Calculated properties

Crystal; Symmetry; System; Functional; Remark; Highest-frequency Γ mode without LO–TO splitting [1/cm]; observed
triclinic LiZnBO₃; P1̄; -; DFT (r2SCAN); without LO-TO splitting; 1288; -
monoclinic WP₂; -; +3% uniaxial strain along [100], other dimensions held; PET-MAD-S 1.6 (machine-learned potential); without LO-TO splitting; 397; unstrained WP2 (C2/m): highest zone-centre phonon 508 cm⁻¹ (single crystal, Raman scattering)
cubic Ta₂WIr; Fm3̄m; -; DFT (PBEsol); without LO-TO splitting; 185; -
tetragonal CaCuPtSi₂; I4̄m2; +2.4% biaxial strain in the (001) plane; PET-OMAD-S (machine-learned potential); without LO-TO splitting; 401; -
tetragonal Ag₂InBS₄; I4̄; +3% biaxial strain in the (001) plane, other dimensions held; DFT (PBEsol); without LO-TO splitting; 565; -
tetragonal RbK₂ReO₄; I4̄; -0.8% biaxial strain in the (001) plane; DFT (r2SCAN); without LO-TO splitting; 866; -
cubic SrHe₂TiF₆; Fm3̄m; on the lattice of CaHe2TiF6; DFT (r2SCAN); without LO-TO splitting; 729; -
orthorhombic Rb₂Li₄PSb; Pmm2; on the lattice of Cs2Li4PSb; hybrid DFT (HSE06); without LO-TO splitting; 439; -
rhombohedral Ag₃AuTeSe; R3; -0.8% biaxial strain in the (0001) plane; PET-MAD-S 1.6 (machine-learned potential); without LO-TO splitting; 191; -
trigonal LuZrPd₂Sb₂; P3̄m1; on the lattice of LaZrPd2Sb2; DFT (PBEsol); without LO-TO splitting; 177; -
rhombohedral Ta₄Mo; R3̄m; +1.5% uniaxial strain along [11-20]; DFT (PBEsol); without LO-TO splitting; 207; -
rhombohedral InGa₂BP₄; R3m; -0.5% biaxial strain in the (0001) plane; GFN1-xTB (tight binding); without LO-TO splitting; 650; -
tetragonal Mg₃CdSe₄; P4̄m2; -; SG4; without LO-TO splitting; 318; -
Cs2MgH4; I4/mmm; -; DFT (PBEsol); without LO-TO splitting; 1030; -
rhombohedral BaAl₂As₂; R3̄m; -; MACE-MPA-0 (machine-learned potential); without LO-TO splitting; 386; -
tetragonal SrTi₂C₂; I4/mmm; -; DFT (r2SCAN); without LO-TO splitting; 560; -